Q: What does r2SCAN meta-GGA give for Ta2Mo4B3C [Amm2]?
A: The mean distance from C to its nearest neighbour is 1.946 Å.

Measurements on GeS (orthorhombic (GeS-type, Pnma)) find an ionisation energy of 5.7 eV (photoemission).
Task: estimate the PBEsol+SOC result for the (11-20) surface of GeS [R3m] (9.4 Å film).
Answer: ionization potential 4.69 eV

Q: What does SevenNet-0 (machine-learned potential) give for Al substituting for Sn in Mg7Sn [I4/mmm] (1 in 9)?
A: The substitution energy is 0.43 eV.

Q: What does SG4 give for a (100) film of SrPd4Si4 (about 8 Å thick, orientation given in the ordered crystal's axes, with nickel in place of the outermost palladium)?
A: The density of states within about 0.2 eV of the Fermi level is 0.333 states/eV per atom.